DFT results

LDA predicts that Ca2SnGeSe4 (space group P2/m) (-2.25% biaxial strain in the (001) plane) has a computed smallest direct gap of 0.899 eV.
HSE06 predicts that magnesium boronitride (space group P4/mmm, tetragonal) (+2.4% [110] uniaxial strain, lateral dimensions fixed) has a computed smallest direct gap of 1.346 eV.
Measurements on Sc2S3 (Fddd) find a band gap of 2.53 eV (powder, diffuse reflection spectroscopy). DD-r²SCANH predicts that discandium trisulfide (space group R-3c, rhombohedral) has a computed smallest direct gap of 2.978 eV.
LDA gives YScInN3 (space group P3m1, trigonal) a computed smallest direct gap of 1.906 eV.
HISS predicts that In2Ga2S3Se (space group Cm) (+1% biaxial strain in the (100) plane) has a computed smallest direct gap of 2.015 eV.
HSE06 gives NaTlFe2O4 (space group C2, monoclinic) a computed smallest direct gap of 3.291 eV and a highest spin moment of any atom of 3.870 μ_B.
HSE06 predicts that Au2ZnSnSTe3 (space group Cm, monoclinic) (remark: doubtful) has a computed smallest direct gap of 0.400 eV.
HSE06 gives ordered ZnS0.75Se0.25 (space group R3m, rhombohedral) a computed smallest direct gap of 2.727 eV.
r²SCAN+SOC gives SrZrF6 (space group Fm-3m) a computed smallest direct gap of 7.760 eV.
In experiments on MgSe (zinc blende, F-43m), the band gap is 4.05 eV (300 K). AM05 gives B4 magnesium selenide a computed smallest direct gap of 2.666 eV.
PBEsol gives Mg2CdO3 (space group P4/nmm, tetragonal) a computed smallest direct gap of 1.649 eV.
evGW0@PBEsol predicts that Ba4BiTaO8 (space group Cmmm, orthorhombic) has a computed smallest direct gap of 3.367 eV.
B1WC predicts that Rb3NbSeTe3 (space group R3m, rhombohedral) (+1.2% (0001) biaxial strain) has a computed smallest direct gap of 2.099 eV.
HSE06 predicts that Li2HgBr2I2 (space group P1) has a computed smallest direct gap of 3.259 eV.
HSE06 predicts that SrSn2S3 (space group P-3m1) (on the lattice of CaSn2S3) has a computed smallest direct gap of 0.822 eV.
DD-RSH-CAM gives ordered In0.4Al0.6N (space group R3m, rhombohedral) (biaxially strained by +2% in the (0001) plane, cell otherwise fixed) a computed smallest direct gap of 2.436 eV.
evGW0@r²SCAN gives Ca2ZnO3 (space group Cc) a computed smallest direct gap of 4.791 eV.
HSE06 predicts that InAl2As2Sb (space group Pm, monoclinic) (lattice parameters set to GaAl2As2Sb values) has a computed smallest direct gap of 0.983 eV.
SCAN0 predicts that Ba3HfZr2O9 (space group P-3m1) (+1.12% shear strain between [0001] and [11-20]) has a computed smallest direct gap of 6.153 eV.
HSE06+D3 gives AlPSiS (space group P3m1, trigonal) a computed smallest direct gap of 2.875 eV.
HSE06 predicts that Ca2CdZn3Se6 (space group P3m1, trigonal) has a computed smallest direct gap of 2.192 eV.
DSH gives O1-NiO2 (space group P-3m1) (-0.75% uniaxial strain along [1-100]) a computed smallest direct gap of 2.834 eV.
DD-PBE0 gives Na3LiH4Te4 (space group P1, triclinic) a computed smallest direct gap of 4.365 eV.
TASK predicts that K2GaInO4 (space group P2/m, monoclinic) has a computed smallest direct gap of 4.555 eV.